Calculated properties

ZnMnO3 in R3c by r2SCAN meta-GGA → shear modulus 111 GPa, Young's modulus 286 GPa
ZnGa2GeO6 in R3, temperature: 300, bands: hse06, carriers: electrons, doping: 19 by derived from HSE06 and from r2SCAN's bands fitted to HSE06's (with spin-orbit coupling) → calculated band gap with spin-orbit coupling 4.12 eV
ThNF in R-3m by r2SCAN meta-GGA → bulk modulus 147 GPa
Ge3Sb4Te3 in R3m by r2SCAN+rVV10 → density 6.22 g/cm³, energy above competing phases 43 meV/atom, cohesive energy 3.11 eV/atom
SrSi(BO3)2 in R-3, (10-14) surface by r2SCAN meta-GGA → ionization potential 6.6 eV
Pa2AlGe5 in P4/mmm by phonons alone in PBEsol, at 300 K → mean free path of electrons at 300 K 8.3 nm
ReRuOsB6 in Ama2, (013) surface by r2SCAN meta-GGA → surface energy 2.8 J/m²
Pd3Pt2GaI2 in I-4m2 by r2SCAN meta-GGA → volume 21 Å³ per atom
CaCuP in P6_3/mmc by r2SCAN meta-GGA → net moment 0.0 μB per atom
LiSiB6 in Cmce, gap: HSE06, wavelength: 350, thickness: 500 by r2SCAN+rVV10 with independent particles and HSE06's gap → spread of the onset of absorption between polarisations 0.04 eV, absorption coefficient at 350 nm 7.92 per μm, limiting solar efficiency of a film 500 nm thick 4.6 %, electronic permittivity by independent particles 7.80
MgBeBN in P-3m1, (10-10)-oriented surface by r2SCAN meta-GGA → work function 3.3 eV
AgBiO2 in Pc by optB86b-vdW → density 8.75 g/cm³
Ti4B2N3 in P-3m1, (01-13)-oriented surface by r2SCAN meta-GGA → work function 3.4 eV
YAg3In2 in P-3m1 by r2SCAN, from the optical spectrum → plasma energy of the free electrons 5.29 eV
ordered CdTe0.75Se0.25 in P-43m, (331)-oriented surface by r2SCAN+rVV10 → surface energy 0.5 J/m²
NiTi2O5 in Cmcm, (001)-oriented surface by r2SCAN+U → surface energy 1.0 J/m²
HoNiC2 in Amm2, (102)-oriented surface, no spin by r2SCAN meta-GGA → surface energy 1.7 J/m²
NaBiTi2O2F8 in C2 by r2SCANh → calculated least direct gap 4.64 eV, calculated band gap with spin-orbit coupling 4.45 eV, density 4.27 g/cm³, energy above competing phases 37 meV/atom
ordered GaSb0.5As0.5 in Pna2_1 by r2SCAN+rVV10 → volume 25 Å³ per atom
Sn3S4 in C2/m by r2SCAN+rVV10 → energy of formation -0.4 eV per atom
KSrTiTaO6 in P4mm by r2SCAN+rVV10 → energy of formation -3.2 eV per atom
Lu9Fe5C9 in P21/m by r2SCAN meta-GGA → energy of formation -0.3 eV per atom
In2SnO5 in Pnma by HSE06 hybrid DFT → volume 12 Å³ per atom
Cr2BeSi3 in P3_112, (11-22)-oriented surface by r2SCAN meta-GGA → work function 4.5 eV
TaNiRuB2 in Imm2 by r2SCAN meta-GGA → energy of formation -0.6 eV per atom
Nb6AuIn in Pmna by r2SCAN meta-GGA → energy of formation -0.1 eV per atom
BaCd2P2 in P-3m1 by HSE06 hybrid DFT → calculated least direct gap 1.49 eV, calculated band gap with spin-orbit coupling 1.46 eV [measured: band gap 1.46 eV (powder, photoluminescence), band gap 1.51 eV (extrapolated with Varshni's formula, for 0 K, by photoluminescence)]
Ca2GeSe3 in Cm, (110) surface by r2SCAN+rVV10 → surface energy 0.6 J/m²
Cs3AlBi2 in P2_1/c by r2SCAN+rVV10 → bulk modulus 12 GPa
Sn3As2Te in P-3m1 by r2SCAN+rVV10 → energy of formation -0.1 eV per atom
Sc2HfTaCN3 in P4mm, spin-orbit: if heavy by the Boltzmann equation for a metal (on r2SCAN's electron-phonon coupling, with PBEsol's spin-orbit correction) → phonon-limited resistivity at 300 K in r2SCAN, with any correction for spin-orbit coupling 24.79 μΩ cm, phonon-limited resistivity at 300 K along the best direction 17.65 μΩ cm, ratio of the highest to the lowest resistivity by direction 7.36, mean free path of electrons at 300 K in r2SCAN, with any correction for spin-orbit coupling 6.9 nm, Drude lifetime of the electrons at 300 K in r2SCAN, with any correction for spin-orbit coupling 7.8 fs, resistivity at 300 K of a square wire 8 nm wide in r2SCAN, with any correction for spin-orbit coupling 28.8 μΩ cm
CsYO2 in P63/mmc by r2SCAN+rVV10 → net moment 0.0 μB per atom